Simulation summary

Formula & Symmetry & Case & Method & Remark & Result & expt. \\
\hline
SnSi3GeO9 & C2 & - & HSE06 & doubtful & m$_e$* 1.58 m0 & - \\
tetragonal LaGa$_3$Al$_4$ intermetallic & P4/mmm & - & PBEsol & - & wavenumber of the lowest-lying optical phonon at the Brillouin zone centre (negative if imaginary) 53.79 1/cm & - \\
β-As2Te3 & R-3m & -0.8% biaxial strain in the (0001) plane & rVV10 & without LO-TO splitting & top zone-centre optical mode 187 1/cm & unstrained As2Te3 (R-3m): highest zone-centre phonon 198.3 cm⁻¹ (powder, 295 K, Raman scattering) \\
ZrWSe2Te2 & P3m1 & - & HSE06 & - & near-Fermi-level density of states (DOS, window half-width ≈ 0.2 eV) 0.239 states/eV per atom & - \\
monoclinic barium metaniobate & C2/m & - & PBEsol & - & atomic volume 15.5 Å3/atom & BaNb2O6 (P21/c): volume 13.86 Å³/atom (diffraction) \\
cubic MgTiZn$_2$ intermetallic & Fm$\bar{3}$m & - & TPSS & - & near-Fermi-level density of states (DOS, window half-width ≈ 0.2 eV) 0.512 states/eV per atom; Fermi velocity averaged over the Fermi surface 3.464 10⁵ m/s & - \\
Sc2InO & R-3m & - & HSE06 & - & elastic tensor component C$_{13}$ 57.15 GPa; elastic tensor component C$_{33}$ 213.4 GPa; elastic tensor component C$_{44}$ 73.50 GPa; Poisson's ratio (Voigt–Reuss–Hill average) 0.218; longitudinal acoustic velocity (polycrystalline average) 6.161 km/s; polycrystalline transverse sound velocity 3.699 km/s & - \\
tetragonal sodium cesium niobium oxide (Na$_2$CsNbO$_4$) & I$\bar{4}$2m & biaxially strained by -2% in the (001) plane & vdW-DF3-opt2 & - & wavenumber of the lowest-lying optical phonon at the Brillouin zone centre (negative if imaginary) 91.58 1/cm & - \\
triclinic ZnInGaSe$_3$Te & P1 & - & PBEsol & doubtful & average high-frequency dielectric constant 8.670; n$_{avg}$ (long-wavelength limit, mean over directions) 2.945 & - \\
ScSb3Se4Te2 & Pm & - & HSE06+D3(BJ) & - & theoretical lowest direct band-gap energy E$_{dir}$ 1.005 eV; direction-averaged hole mass m$_h$ (harmonic mean) 0.188 m0 & - \\
wurtzite zinc selenide & - & uniaxial strain ∥ [11$\bar{2}$0]: +1% & PBEsol & without LO-TO splitting & top zone-centre optical mode 214 1/cm & unstrained ZnSe (zincblende, F-43m): highest zone-centre phonon 207 cm⁻¹ (Raman scattering) \\
orthorhombic Ti$_3$Ta$_2$NbW$_3$Al$_3$ & Imm2 & - & PBEsol & - & Debye temperature from elastic wave velocities 316.7 K & - \\
orthorhombic Ag$_5$Zn intermetallic & Pmmm & - & AM05 & - & near-Fermi-level density of states (DOS, window half-width ≈ 0.2 eV) 0.246 states/eV per atom & - \\
Li2O & Fm-3m & +3% uniaxial strain along [001] & r2SCAN & - & atomic volume 8.2 Å3/atom & unstrained Li2O (Fm-3m): volume 8.22 Å³/atom (diffraction) \\
monoclinic cesium rubidium iridium selenide (CsRb$_2$Ir$_3$Se$_6$) & Cm & - & PBEsol & - & VRH shear modulus G 33.29 GPa; VRH Young's modulus 84.80 GPa; Poisson's ratio (Voigt–Reuss–Hill average) 0.274; longitudinal acoustic velocity (polycrystalline average) 3.701 km/s; polycrystalline transverse sound velocity 2.066 km/s & - \\
tetragonal MgZr$_3$ intermetallic & I4/mmm & biaxially strained by -1.5% in the (001) plane & r2SCAN+D3(BJ) & - & Fermi velocity averaged over the Fermi surface 2.648 10⁵ m/s; strain energy E$_s$ 5.064 meV/atom; average in-plane stress (tensile positive) -2.439 GPa & - \\